DFT results

At the DFT-r2SCAN level, orthorhombic molybdenum digermanide (+3.6% uniaxial strain along [100], other dimensions held) shows a density of states within about 0.4 eV of the Fermi energy of 0.141 states/eV per atom.
According to DFT-PBE, O₅SbW (Pnma) has a density of states within about 0.4 eV of the Fermi energy of 0.239 states/eV per atom.
At the WC level, one-dimensional long-period superstructure Cu₃Pd (P4/mmm) (at 4.5 GPa) shows a density of states within about 0.4 eV of the Fermi energy of 0.299 states/eV per atom.
According to DFT (LDA), Co₂CrFe₂Ni₇ (P4̄m2) has a density of states within about 0.4 eV of the Fermi energy of 1.160 states/eV per atom, an electron spin polarization in an energy window around EF of -17.76 % and a largest single-site spin moment (m_max) of 2.757 μB.
According to DFT (LDA), Ni3Sb2PBr (C2) (+0.75% uniaxial strain along [100]) has a density of states within about 0.4 eV of the Fermi energy of 0.528 states/eV per atom.
According to DFT-PBE, C₃Nb₃SiTa (P3m1) has a density of states within about 0.4 eV of the Fermi energy of 0.436 states/eV per atom.
According to DFT-PBEsol, Al₈Cd₂NiPt (P2/m) (-0.75% biaxial strain in the (001) plane) has a density of states within about 0.4 eV of the Fermi energy of 0.306 states/eV per atom, an elastic strain energy of 1.158 meV per atom and an average in-plane normal stress (+ tensile, − compressive) of -1.312 GPa.
At the PBE+D3(BJ) level, mercury sulfide (HgS) (P3₁21) (remark: doubtful) shows a density of states within about 0.4 eV of the Fermi energy of 0.274 states/eV per atom.
According to rSCAN, Ir₄Mo₂NbSi₄Ta (Pm) has a density of states within about 0.4 eV of the Fermi energy of 0.400 states/eV per atom, an electron spin polarization in an energy window around EF of 2.88 % and a largest single-site spin moment (m_max) of 0.598 μB.
According to DFT (LDA), Co₅O₈ (F4̄3m) (remark: doubtful) has a density of states within about 0.4 eV of the Fermi energy of 0.706 states/eV per atom and an electron spin polarization in an energy window around EF of -52.09 %.
At the DFT-PBEsol level, IrMn₃N (P4̄m2) shows a density of states within about 0.4 eV of the Fermi energy of 0.662 states/eV per atom and a largest single-site spin moment (m_max) of 2.365 μB.
According to DFT-PBEsol, B₄CoFe₂Ni (Pm) (+1.8% shear strain between [001] and [010]) has a density of states within about 0.4 eV of the Fermi energy of 0.566 states/eV per atom, an electron spin polarization in an energy window around EF of -34.34 %, a largest single-site spin moment (m_max) of 0.779 μB, an elastic strain energy of 1.614 meV per atom and a stress in shear of 3.755 GPa.
According to DFT-r2SCAN, CsMn₂P₂ (I4/mmm) (spins alternating (001) planes) has a density of states within about 0.4 eV of the Fermi energy of 0.513 states/eV per atom and a largest single-site spin moment (m_max) of 2.028 μB. Experiment gives CsMn2P2 (I4/mmm) an ordered moment of 2.94 μB (for Mn, 3.5 K, neutron powder diffraction).
According to rSCAN, Ni4GeSi3 (Pmc21) has a density of states within about 0.4 eV of the Fermi energy of 0.259 states/eV per atom.
At the DFT-PBE level, CrO₉W₂ (Cmmm) (on the lattice of W2MoO9) (remark: doubtful) shows a density of states within about 0.4 eV of the Fermi energy of 0.267 states/eV per atom.
At the BLYP level, Mo3P (I-42m) (+1.6% uniaxial strain along [100], other dimensions held) shows a density of states within about 0.4 eV of the Fermi energy of 0.721 states/eV per atom.